{"compound": "FeV2S4", "space_group": "C2/m", "method": "PBEsol+DMFT at 600 K with a fixed double counting, paramagnetic", "DMFT spectral gap in the paramagnetic state [eV]": 0.0, "max. local √⟨m_z²⟩ (DMFT) [Bohr magnetons]": 3.04, "largest long-lived local moment along one axis in paramagnetic DMFT [Bohr magnetons]": 2.90}
{"compound": "half-Heusler LiZnAs", "space_group": "F-43m", "method": "the RPA on the volume (on r²SCAN's orbitals)", "RPA equilibrium volume [Å^3/atom]": 17.39}
{"compound": "Y5Zr3N8", "space_group": "R-3m", "method": "r²SCAN", "E_f [eV/atom]": -1.97}
{"compound": "LaTe3", "space_group": "Cmcm", "method": "optB86b-vdW", "E_f [eV/atom]": -1.11}
{"compound": "(100)-oriented CuS2 surface", "space_group": "Pa-3", "method": "r²SCAN", "γ_surf [J/m²]": 0.28}
{"compound": "Zr8Ru3Zn", "space_group": "P4/mmm", "method": "r²SCAN", "bulk elastic modulus [GPa]": 132}
{"compound": "K2Mg3H8", "space_group": "C2/m", "method": "HSE06", "calculated band gap [eV]": 4.41}
{"compound": "BaSrMgWO6", "space_group": "P4/nmm", "method": "r²SCAN", "total magnetic moment per atom [Bohr magnetons per atom]": 0.00}
{"compound": "Cs2MoI6", "space_group": "Fm-3m", "method": "r²SCAN+rVV10", "total magnetic moment per atom [Bohr magnetons per atom]": 0.22}
{"compound": "TiSn2", "space_group": "Fddd", "system": "(001) surface", "method": "r²SCAN", "γ_surf [J/m²]": 0.92}
{"compound": "MnAlB4", "space_group": "P6/mmm", "system": "no spin", "method": "r²SCAN", "E_f [eV/atom]": 0.02}
{"compound": "chalcopyrite MgSiP2", "method": "r²SCAN+rVV10", "bulk elastic modulus [GPa]": 80}
{"compound": "TiAl2", "space_group": "Cmmm", "method": "r²SCAN", "modulus of rigidity [GPa]": 90, "Young's modulus (Y) [GPa]": 215}
{"compound": "SrSnS3", "space_group": "Pnma", "method": "AMSET (on r²SCAN's bands)", "electron mobility in the cell [cm²/(V s)]": 24.8, "hole mobility μp in the solar cell [cm²/(V s)]": 13.3}
{"compound": "CuTaO3", "space_group": "C2/m", "expt.": "CuTaO3 (R-3c): band gap = 2.23 eV (powder, diffuse reflectance)", "method": "HSE06", "calculated smallest direct gap [eV]": 2.92, "calculated E_gap with SO coupling [eV]": 2.85}
{"compound": "RhAs2", "space_group": "P21/c", "method": "the RPA on a reaction (on r²SCAN's orbitals)", "energy required to release solid arsenic (RPA) [eV per As atom]": 0.66}